{"compound": "RuCo₃", "space_group": "P6̄m2", "method": "rVV10", "formation energy [eV per atom]": 0.1}
{"compound": "Lu₂InSi₂", "space_group": "Immm", "method": "AM05", "remark": "doubtful: it includes the strain energy of another functional's geometry", "formation energy [eV per atom]": -0.6}
{"compound": "Pb₃P₄", "space_group": "P4̄3m", "method": "LDA", "remark": "doubtful: this method may have relaxed the cell to another structure than the given one", "formation energy [eV per atom]": 0.3}
{"compound": "Hf₂MnIr₂NiAl₂", "space_group": "P4̄m2", "method": "LDA", "remark": "doubtful: it includes the strain energy of another functional's geometry", "formation energy [eV per atom]": -0.7}
{"compound": "CrRh₁₂Zn₃", "space_group": "P4/mmm", "method": "r²SCAN", "remark": "doubtful: it includes the strain energy of another functional's geometry", "formation energy [eV per atom]": -0.1}
{"compound": "ordered Cd₀.₅Zn₀.₅O", "space_group": "I4̄2d", "method": "r²SCAN", "formation energy [eV per atom]": -1.4}
{"compound": "C6H14Fe2N4O4S2", "space_group": "P-1", "method": "r²SCAN+rVV10", "formation energy [eV per atom]": -0.2}
{"compound": "HfTa₄MoSi₄", "space_group": "P4/m", "method": "LDA", "remark": "doubtful: it includes the strain energy of another functional's geometry", "formation energy [eV per atom]": -0.6}
{"compound": "CuInS2", "space_group": "Aem2", "method": "r²SCAN", "formation energy [eV per atom]": -0.6, "measured": "CuInS2 (I-42d): formation enthalpy -222 kJ/mol (give or take 0.034, from 902 to 1,110 K, by Knudsen-cell mass spectrometry)"}
{"compound": "SnZn₅SeTe₅", "space_group": "Cm", "method": "r²SCAN", "formation energy [eV per atom]": -0.4}
{"compound": "CsIBr₆", "space_group": "P1̄", "method": "PBEsol", "formation energy [eV per atom]": -0.7}
{"compound": "Pt₇Co₄", "space_group": "P1̄", "method": "r²SCAN", "formation energy [eV per atom]": -0.1}